Calculations on monoclinic C₃O₈Si in C2 with DFT (r2SCAN) yield a volume of 10.0 Å³ per atom.
With MACE-MPA-0 (machine-learned potential), we obtain for monoclinic MgPt₂Si₂ in C2/m a volume of 16.7 Å³ per atom.
With DFT-PBEsol, we obtain for monoclinic CsO₃ in P2₁/c a volume of 20.0 Å³ per atom.
With DFT (r2SCAN), we obtain for hexagonal BeNaP in P6̄m2 a volume of 17.3 Å³ per atom.
With DFT (r2SCAN), we obtain for monoclinic AuCuF₆ in P2₁/c a volume of 14.2 Å³ per atom.
Calculations on hexagonal AsMg₂Ni₃ in P6₃/mmc with DFT-PBEsol yield a volume of 13.3 Å³ per atom.
Calculations on monoclinic Pt₃S₂Se₆Sn in Pm with HSE06+D3 yield a volume of 22.3 Å³ per atom.
With PET-OMat-S (machine-learned potential), we obtain for hexagonal CeInPd₂ in P6₃/mmc a volume of 21.4 Å³ per atom. Measurements on CeInPd2 (P63/mmc) find a volume of 21.32 Å³/atom (diffraction).
With r2SCAN+D3(BJ)-ATM, we obtain for monoclinic Ca₂MgO₆W in P2₁/c a volume of 11.5 Å³ per atom. In the lab, it shows a volume of 11.60 Å³/atom (293 K, diffraction).
Calculations on tetragonal AgHgPS₄ in I4̄ with DFT (r2SCAN) yield a volume of 24.5 Å³ per atom.
Calculations on tetragonal CuScY in I4mm with DFT (r2SCAN) yield a volume of 22.5 Å³ per atom.
With DFT (r2SCAN), we obtain for orthorhombic Fe₃V in Fmmm (remark: doubtful) a volume of 12.2 Å³ per atom.